DFT results

1. CaMnSnO4 (space group Imma): r2SCAN+U bulk modulus B 129 GPa
2. BiS2 (space group C2/m): r2SCAN+D4 bulk modulus B 35 GPa; vs lab value: bulk modulus 35.5 GPa (monoclinic high-pressure phase, powder XRD in diamond anvil cell)
3. Mg5Pd2In4 (space group P21/c): r2SCAN bulk modulus B 63 GPa
4. Ho₄BS₃ (space group #166): LDA bulk modulus B 108 GPa
5. Mg₂Pd₄AlSn (space group #166): r2SCAN bulk modulus B 130 GPa
6. CsErZnTe₃ (space group #63): r2SCAN bulk modulus B 21 GPa
7. RhAs (space group #62): r2SCAN+rVV10 bulk modulus B 179 GPa
8. Sc₃SbSe₂ (space group #15): r2SCAN bulk modulus B 79 GPa
9. DyFeO3 (space group Pnma): r2SCAN+U bulk modulus B 197 GPa
10. AuPO₄ (space group #15): r2SCAN bulk modulus B 33 GPa
11. BiSiTe3 (space group P-31m): r2SCAN+rVV10 bulk modulus B 23 GPa
12. Ba2NiSi3 (space group P-62m): r2SCAN bulk modulus B 53 GPa
13. AgCdGaTe₃ (space group #122): r2SCAN bulk modulus B 44 GPa
14. BaPd₄Ga₆ (space group #187): r2SCAN bulk modulus B 102 GPa
15. monoclinic HfO₂: r2SCAN+U bulk modulus B 207 GPa; vs lab value: bulk modulus 195 GPa (X-ray diffraction under pressure)
16. MnPd2Cu5 (space group Pbam): r2SCAN bulk modulus B 157 GPa
17. Cu₈As (space group #139): r2SCAN+rVV10 bulk modulus B 158 GPa
18. Sn3S2Br2 (space group C2/m): r2SCAN+rVV10 bulk modulus B 27 GPa
19. KSrP (space group #62): r2SCAN bulk modulus B 27 GPa
20. Ca₃In₂O₆ (space group #55): r2SCAN bulk modulus B 117 GPa
21. PtInGe (space group P4/nmm): r2SCAN bulk modulus B 116 GPa
22. Cs4RuO5 (space group C2): r2SCAN bulk modulus B 27 GPa
23. Nb3Te4 (space group P63/m): LDA bulk modulus B 73 GPa; vs lab value: bulk modulus 70 GPa (synchrotron powder X-ray diffraction in a diamond anvil cell)
24. CaAuO₂ (space group #12): r2SCAN bulk modulus B 105 GPa